DFT results

DFT-LDA run on SbVCl4I4 (Pmmm) finished: average volume per atom = 28.2 Å³ per atom
DFT (PBEsol) run on Cr2VTe4 (C2/m) finished: magnetic moment = 1.07 μ_B/atom
r2SCAN+D3(BJ) run on GaB7N8 (Imm2), at 0.5 GPa finished: average volume per atom = 9.6 Å³ per atom
HSE06@PBE run on GaN (gallium mononitride), +0.5% biaxial strain in the (0001) plane finished: calculated energy band gap = 3.17 eV [expt.: unstrained GaN (wurtzite, P63mc): band gap = 3.4 eV (at Γ)]
DFT (PBE) run on HfReS2Se2 (P-6m2), on the lattice of MoReS2Se2 finished: calculated energy band gap = 0.00 eV
CHGNet 0.3.0+D3(BJ) (machine-learned potential) run on SnSiO4 (Cmmm), -1.6% biaxial strain in the (100) plane finished: average volume per atom = 9.8 Å³ per atom
r2SCAN meta-GGA run on ZrSSe (C2) finished: calculated direct band gap = 0.430 eV
HSE03 run on Ti3SiO8 (P2/m), -2.4% biaxial strain in the (001) plane finished: calculated energy band gap = 2.86 eV
DFT-LDA run on Ba3HfSn2S9 (Cmmm) (remark: doubtful) finished: average DOS within approximately ±0.4 eV of the Fermi level = 0.261 states/eV per atom
r2SCAN meta-GGA run on Ni4GeSi3 (Pm) finished: average DOS within approximately ±0.2 eV of the Fermi level = 0.254 states/eV per atom
DFT (PBE) run on K4PbO4 (P-1) finished: average volume per atom = 22.3 Å³ per atom [expt.: volume = 20.79 Å³/atom (diffraction)]
DFT (PBEsol) run on Fe2CoPt (Cmmm) finished: average volume per atom = 12.2 Å³ per atom